Simulation summary

sX-LDA gives B20 CoGe (P2$_1$3, No. 198) (-2.4% biaxial strain in the (001) plane) a calculated band gap E$_g$ of 0.0 eV. As measured, unstrained CoGe (P213) has a band gap of 0 eV (metallic, no gap).
PET-OMat-S (machine-learned potential) predicts that Pd$_6$ZnTa (P-6m2, No. 187) has a cell volume per atom of 15 Å3/atom.
DFT-LDA gives Pt$_5$Pd$_3$Fe (Imm2, No. 44) (no spin) a DOS near E$_F$ (about ±0.4 eV) of 1.815 states/eV per atom.
SevenNet-l3i5 (machine-learned potential) predicts that SiSeS (P4/mbm, No. 127) (remark: doubtful: it relaxed to a cell whose proportions differ from the given one's by over 8%) has an E$_{form}$ of 0.3 eV per atom.
LAK predicts that an isolated sheet of ScSb$_3$Se$_4$Te$_2$ (+3% uniaxial strain in its plane, at right angles to a shortest lattice vector) has a reciprocal of the direction-averaged inverse hole effective mass of 0.548 m₀.
AM05 gives Mn2SiGe (P21) (+1.6% biaxial strain in the (001) plane) a net magnetic moment μ of 0.5 Bohr magnetons per atom. Experiment gives unstrained MnSi0.5Ge0.5 (alloy, B20 cubic chiral, P213) a saturation moment per atom of 0.5 μB (high-field magnetization).
LAK gives W2CoAl3 (R-3m) (+1.5% biaxial strain in the (0001) plane) a DOS near E$_F$ (about ±0.2 eV) of 0.279 states/eV per atom.
HSE06 hybrid DFT gives Mg$_2$HgSeTe$_2$ (C222, No. 21) a calculated direct gap E$_g$,dir of 1.052 eV and a reciprocal of the direction-averaged inverse hole effective mass of 0.384 m₀.
PET-MAD-S 1.6 (machine-learned potential) gives GaAl$_5$N$_5$As (P1, No. 1) (+2.4% biaxial strain in the (001) plane) a cell volume per atom of 13 Å3/atom.
optB88-vdW predicts that TaHf$_2$TiSi$_4$ (Pmmm, No. 47) (+1.5% uniaxial strain along [100]) has a DOS near E$_F$ (about ±0.2 eV) of 0.517 states/eV per atom.
SevenNet-l3i5 (machine-learned potential) gives AuCuSr$_4$As$_2$ (I4mm, No. 107) a Voigt–Reuss–Hill shear modulus of 13.69 GPa, a polycrystalline Young's modulus (Hill) of 36.38 GPa, a highest Γ-point phonon frequency of the simulation cell of 162.8 cm⁻¹, a relative energy taking the P4/mmm atomic ordering with 100% unlike-species pairs as zero of -6.041 meV/atom, a Poisson's ratio (Voigt–Reuss–Hill average) of 0.329 and a longitudinal wave velocity of the polycrystalline aggregate of 3.103 km/s.
r2SCAN meta-GGA gives IrPtCo6Si4 (Pm) (+1% biaxial strain in the (001) plane) a net magnetic moment μ of 0.4 Bohr magnetons per atom.
DFT (PBEsol) gives KIn6 (Pm-3m) an E$_{form}$ of 0.2 eV per atom.
DFT (PBEsol) predicts that Al4GaSb5 (I-4) (remark: without LO-TO splitting) has a highest Γ-point phonon frequency of 311 cm⁻¹.
vdW-DF2 predicts that LaHAt2 (R3m) (at the lattice parameters of LaFAt2) has a calculated band gap E$_g$ of 2.5 eV.
r2SCAN+SOC predicts that AlIr$_6$Cd$_5$ (Immm, No. 71) has a DOS near E$_F$ (about ±0.4 eV) of 0.747 states/eV per atom.
r2SCAN meta-GGA predicts that AgAuCl$_5$ (C2/m, No. 12) (remark: doubtful: the cells may differ in a second way, such as a distortion that only some of them made, so their differences needn't come from the stated change) has a density of 4.033 g/cm^3.
PET-OMAD-S (machine-learned potential) gives CaV2O6 (C2/m) (-0.5% uniaxial strain along [010]) a cell volume per atom of 15 Å3/atom.
HSE06 hybrid DFT predicts that Ti3Ni3PtAs4 (Cm) has a calculated band gap E$_g$ of 1.0 eV.
HSE06 hybrid DFT predicts that Nb$_2$SrBa$_3$O$_9$ (P-3m1, No. 164) (-1.2% uniaxial strain along [11-20]) has a calculated band gap E$_g$ of 4.5 eV.
MACE-MPA-0 (machine-learned potential) predicts that MoIrCo3Ni3 (P-4m2) has a min. optical phonon freq. at Γ (imag. as negative) of 107.1 cm⁻¹.
LDA+SOC predicts that YRu12B6 (R-3m) has an E$_{form}$ of -0.2 eV per atom.
DFT-LDA gives SnPt$_2$Y (P6$_3$/mmc, No. 194) (+1.5% uniaxial strain along [1-100]) a DOS near E$_F$ (about ±0.2 eV) of 0.450 states/eV per atom.
DFT (PBEsol) predicts that ordered Hf$_{0.25}$Ti$_{0.75}$O$_2$ (Cm, No. 8) (+2% biaxial strain in the (001) plane, other dimensions held) has an electron band mass of 0.73 m₀.
r2SCAN+rVV10 gives PPbF7 (P-1) a calculated band gap E$_g$ of 6.2 eV.
r2SCAN meta-GGA predicts that Ga$_3$N$_2$P (R3, No. 146) has a calculated direct gap E$_g$,dir of 0.506 eV.
HSE06 hybrid DFT gives Cu$_2$Y$_2$O$_5$ (P4$_2$/m, No. 84) a calculated band gap E$_g$ of 0.0 eV.
DFT (PBEsol) gives MoO$_2$ (Pa-3, No. 205) (on the lattice of RuO2) (remark: doubtful) a Voigt–Reuss–Hill shear modulus of 89.40 GPa, a polycrystalline Young's modulus (Hill) of 247.6 GPa, a C$_{11}$ of 451.9 GPa, a C$_{12}$ of 310.9 GPa, a C$_{44}$ of 104.8 GPa and a Poisson's ratio (Voigt–Reuss–Hill average) of 0.385.
HSE06 hybrid DFT gives Y3ScO6 (R-3) (+4.5% uniaxial strain along [0001]) a calculated direct gap E$_g$,dir of 5.960 eV, a strain energy per atom of 12.11 meV/atom and a uniaxial normal stress (compression negative) of 6.473 GPa.
DFT (PBEsol) predicts that ordered Mg$_{0.5}$Zn$_{0.25}$Cd$_{0.25}$O (C2/m, No. 12) has a speed of sound (shear waves, polycrystal) of 3.584 km/s and a Debye characteristic temperature from elastic data of 545.6 K.
HSE06 hybrid DFT gives stannite ZnAg$_2$SiSe$_4$ (I-42m, No. 121) (-1.5% biaxial strain in the (001) plane) a relative change in the (001) interplanar spacing of 1.680 %.
TPSSh predicts that GaMnCuS$_3$ (P1, No. 1) (spins up-up-down-down) has a maximum local spin moment of 4.321 Bohr magnetons and an energy relative to the ferromagnetically initialized state of -3.843 meV per Mn atom.